crystal	space group	system	lab value	method	remark	result
orthorhombic terbium manganite	-	-	highest zone-centre phonon = 612.2 cm⁻¹ (powder, polarized micro-Raman at room temperature)	revPBE	without LO-TO splitting	ω_max(Γ) 607 cm⁻¹
trigonal TiBr2 (titanium dibromide)	P-3m1	-	-	LAK	-	m_spin(Ti) 1.59 μ_B
hexagonal lutetium manganite	P63cm	-	-	PBE+D3	-	incompressibility 165 GPa
orthorhombic GdPt	Pnma	-	volume = 22.25 Å³/atom (diffraction)	BLYP	-	V/N 24.2 Å3/atom
cubic Co3S4 (tricobalt tetrasulfide)	Fd-3m	-	volume = 14.91 Å³/atom (diffraction)	revTPSS	-	V/N 14.5 Å3/atom
n = 2 Ruddlesden–Popper Sr3Ti2O7	-	on the r2SCAN structure	-	LC-ωPBE	-	computed minimum direct energy gap 8.90 eV
orthorhombic Ba2YGaTe5	Cmc21	-	a = 4.441, b = 20.035, c = 14.053 Å (153 K, diffraction, on the paper's own axes)	GGA-PBE	-	a 4.499 angstrom; lattice parameter b 20.554 angstrom; lattice constant c 14.212 angstrom
trigonal CaMg2Bi2	P-3m1	-	-	GGA-PBE	-	computed minimum direct energy gap 0.43 eV
cubic perovskite barium iridate	-	-	a = 4.101 Å (diffraction)	r2SCANh	-	a 4.015 angstrom
PtTe	R-3m	-	a = 3.963, c = 19.983 Å (ZrCl type, monoclinic structure described in idealised rhombohedral symmetry, hexagonal axes)	B3LYP	-	a 4.037 angstrom; lattice constant c 21.455 angstrom
wurtzite magnesium telluride	-	-	formation enthalpy = -209.3 kJ/mol (wurtzite, 298 K)	r2SCAN-L	-	formation enthalpy -1.01 eV atom⁻¹
beta-beryllium iodide	-	on the r2SCAN+rVV10 structure	BeI2 (phase not stated): cohesive energy = 165.6 kcal/mol (298 K)	diffusion Monte Carlo	-	atomization energy per atom 2.73 eV atom⁻¹
NaCl-type strontium oxide	-	-	zone-centre LO phonon = 487 cm⁻¹ (cubic)	PBE0	-	maximum Gamma-point phonon wavenumber with the LO-TO correction 475 cm⁻¹; Γ-point LO phonon wavenumber 475 cm⁻¹
ZrIr	Pm-3m	-	a = 3.318 Å (diffraction)	BLYP	-	a 3.353 angstrom
cubic GaV4S8	-	-	saturation moment per atom = 0.062 μB	GGA-PBEsol	-	magnetic moment per atom 0.00 μ_B/atom
hexagonal niobium disilicide	-	-	-	revTPSS	-	magnetic moment per atom 0.00 μ_B/atom
marcasite chromium diantimonide	-	-	volume = 22.59 Å³/atom (diffraction)	optB88-vdW	-	V/N 23.2 Å3/atom
marcasite iron ditelluride	Pnnm	-	formation enthalpy = -17.2 kcal/mol (298 K)	PBE0	-	formation enthalpy -0.04 eV atom⁻¹
NaCl (sodium chloride)	-	-	electronic permittivity = 2.25 (NaCl structure, square of refractive index)	HSEsol	-	ion-clamped dielectric constant 2.44
tetragonal perovskite PTO	-	-	a = 3.902, c = 4.147 Å (tetragonal)	vdW-DF-cx	-	a 3.895 angstrom; lattice constant c 4.119 angstrom
spinel zinc cobaltite	-	on the r2SCAN+U structure	ZnCo2O4 (Fd-3m): band gap = 1.3 eV (film, x-ray photoemission and absorption with optical spectroscopy)	HSE06 with spin-orbit coupling	-	computed minimum direct energy gap 4.02 eV
TiFe	Pm-3m	-	formation enthalpy = -45 kJ/mol (at 298 K, by solution calorimetry)	AM05	-	formation enthalpy -0.44 eV atom⁻¹
orthorhombic OsB2	Pmmn	-	-	r²SCAN	-	formation enthalpy -0.23 eV atom⁻¹
rhombohedral NaBO2 (sodium metaborate)	R-3c	-	-	r2SCANh	-	computed electronic band gap 5.81 eV
LaNi	Cmcm	-	a = 3.907, b = 10.81, c = 4.396 Å (on the paper's own axes)	r2SCAN+D4	-	a 3.800 angstrom; lattice parameter b 10.959 angstrom; lattice constant c 4.316 angstrom
hcp gadolinium	-	-	saturation moment per atom = 7.63 μB (hcp)	revPBE+D3	in its own antiferromagnetic order	magnetic moment per atom 0.00 μ_B/atom
orthorhombic LaAu	Pnma	-	-	HSE06+D3	-	formation enthalpy -0.80 eV atom⁻¹
stannite-type copper cadmium tin selenide	-	on the r2SCAN structure	band gap = 0.96 eV	TASK	-	computed minimum direct energy gap 0.30 eV
schafarzikite (FeSb2O4)	-	-	highest zone-centre phonon = 709 cm⁻¹ (polarised Raman)	GGA-PBE	without LO-TO splitting	ω_max(Γ) 677 cm⁻¹
tetragonal Li2PbGeS4	I-42m	on the r2SCAN structure	band gap = 2.41 eV	PBE0	-	computed electronic band gap 3.70 eV
FeB-type titanium monosilicide	Pnma	-	formation enthalpy = -39.2 kcal/mol, or -0.85 eV/atom (orthorhombic)	PET-MAD (a learned potential that was trained on r2SCAN), at its own relaxed structure and not DFT's	-	formation enthalpy -0.80 eV atom⁻¹
orthorhombic Ba2GdInSe5	Cmc21	on the r2SCAN+rVV10 structure	band gap = 2.24 eV (diffuse reflectance)	mBJ	-	computed electronic band gap 1.59 eV